Simulation summary

compound & symmetry & case & functional & remark & result & expt. \\
\hline
La2AuCoSb4 & P-4m2, no. 115 & biaxially strained by -1.5% in the (001) plane & DFT-LDA & - & εzz (z normal to the (001) plane) 1.992 % & - \\
SnSi9 & I-4m2, no. 119 & uniaxial strain ε = -0.5% along [001] & GGA-PBEsol & doubtful: the gap is so narrow that the bands may be crossed or inverted & calculated bandgap energy 0.13 eV & - \\
MgSnSeTe & P4/mmm, no. 123 & uniaxial strain ε = -0.75% along [110] & GGA-PBE & - & strain averaged over the two transverse directions 0.119 % & - \\
Ag2AuBr3 & P-3m1, no. 164 & - & r2SCAN+D3(BJ)-ATM & doubtful: it includes the strain energy of another functional's geometry & heat of formation -0.35 eV/atom & - \\
PtNiGeSi & Pmn21, no. 31 & uniaxial strain ε = +1.6% along [001] & CHGNet 0.3.0 (machine-learned potential) & - & strain-induced change in total energy 0.621 meV per atom; applied uniaxial stress (σ > 0 for tension) 0.895 GPa & - \\
SiGe5P8 & Pm, no. 6 & - & revTPSS & - & heat of formation 0.21 eV/atom & - \\
SnZnTe2 & R-3m, no. 166 & - & RPBE & - & density of states N(E) averaged over approximately EF ± 0.2 eV 0.306 states/eV per atom; avg. Fermi velocity vF 6.894 10⁵ m/s & - \\
TiMoRe2 & Fm-3m & -1% biaxial strain in the (110) plane & GGA-PBEsol & - & density of states N(E) averaged over approximately EF ± 0.2 eV 0.393 states/eV per atom; avg. Fermi velocity vF 4.195 10⁵ m/s; strain-induced change in total energy 5.245 meV per atom; mean in-plane normal stress in the tension-positive convention -5.535 GPa & - \\
ZrTiPd2Si4 & Pm, no. 6 & +3% shear deformation between [010] and [001] & GGA-PBEsol & - & avg. NN distance rNN 2.470 Å; d_min(Pd–first shell) 2.467 Å; longest Pd–X distance (X = first-shell neighbor) 2.790 Å & - \\
Nb2SSe3 & - & free-standing 2D crystal & r²SCAN & - & density of states N(E) averaged over approximately EF ± 0.2 eV 0.737 states/eV per atom; average two-dimensional elastic modulus E2D 88.45 N/m & - \\
TaNbN2 & Pmm2, no. 25 & - & GGA-PBE & - & bulk modulus B0 323 GPa & - \\
Pt4S3Se5 & P3m1 & P3m1 order with 25% unlike pairs & r2SCAN+D3(BJ) & - & cell volume per atom 20.1 Å³ per atom & - \\
Nb2Mo2S3Se5 & P3m1 & - & PBE+D3(BJ) & doubtful & density of states N(E) averaged over approximately EF ± 0.4 eV 0.371 states/eV per atom & - \\
Ta3Mo2CrN6 & P3m1, no. 156 & - & GGA-PBEsol & - & cell volume per atom 9.9 Å³ per atom & - \\
BST50 (BaSrTi2O6) & P4/mmm, no. 123 & uniaxial strain ε = +1% along [001] & rigid-ion Morse (force field) & - & cell volume per atom 12.5 Å³ per atom & - \\
Sn2GeC2 & Imm2, no. 44 & - & r²SCAN & doubtful: the cells may differ in a second way, such as a distortion that only some of them made, so their differences needn't come from the stated change & cell volume per atom 19.3 Å³ per atom & - \\
w-boron nitride & P63mc, no. 186 & uniaxial strain ε = +1% along [11-20] & GGA-PBEsol & - & strain averaged over the two transverse directions -0.097 % & - \\
tungsten phosphide (WP) & Fm-3m, no. 225 & - & GGA-PBEsol & - & cell volume per atom 14.9 Å³ per atom & WP (Pnma): volume = 14.39 Å³/atom (diffraction) \\
GaAl2As3 & Cc, no. 9 & - & GGA-PBE & - & hole effective mass mh* harmonically averaged over directions 0.192 m_0 & - \\
GaBNP & P-6m2 & - & DFT-LDA & - & hole effective mass mh* harmonically averaged over directions 0.207 m_0 & - \\
4H-zinc(II) sulfide & - & initially P63mc, polymorph 2 & GGA-PBEsol & - & calculated bandgap energy 2.12 eV & band gap = 3.85 eV (4H) \\
W3Ti2 & I4/mmm, no. 139 & - & EAM (force field) & - & cell volume per atom 16.5 Å³ per atom & - \\
Ti2Ta3Nb3C4 & P3m1 & -1.5% uniaxial strain along [0001] & GGA-PBEsol & - & strain-induced change in total energy 3.520 meV per atom; applied uniaxial stress (σ > 0 for tension) -5.852 GPa & - \\
fluorite-type cobalt disilicide & - & biaxially strained by +2% in the (001) plane & GFN1-xTB (tight binding) & without LO-TO splitting & maximum zone-center phonon frequency (no LO-TO splitting) 338 1/cm & - \\
HfTi7N8 & P2/m, no. 10 & - & PET-OMAD-S (machine-learned potential) & without LO-TO splitting & maximum zone-center phonon frequency (no LO-TO splitting) 631 1/cm & - \\
WTiO4 & Pmn21 & - & DFT-LDA & - & density of states N(E) averaged over approximately EF ± 0.4 eV 0.422 states/eV per atom & - \\
LaNbO3 & Pm-3m, no. 221 & - & vdW-DF-cx & - & Poisson's ratio (Voigt–Reuss–Hill average) 0.419 & - \\
PtCoNiSi6 & I4mm & - & r²SCAN & - & density of states N(E) averaged over approximately EF ± 0.2 eV 0.133 states/eV per atom & - \\
silver difluoride (AgF2) & - & free-standing 2D crystal & HSE & - & calculated bandgap energy 0.00 eV & - \\
YbNiSb & F-43m & +2.4% biaxial strain in the (001) plane, other dimensions held & GGA-PBEsol & - & avg. NN distance rNN 2.755 Å; d_min(Ni–first shell) 2.755 Å; longest Ni–X distance (X = first-shell neighbor) 2.755 Å & - \\
Cd5SeTe4 & R3m, no. 160 & biaxially strained by -2.4% in the (0001) plane & GGA-PBEsol & - & cell volume per atom 32.1 Å³ per atom & - \\
CdZnS2 & P3m1 & +3% biaxial strain in the (10-10) plane & HSE06@PBE & - & calculated bandgap energy 2.03 eV & - \\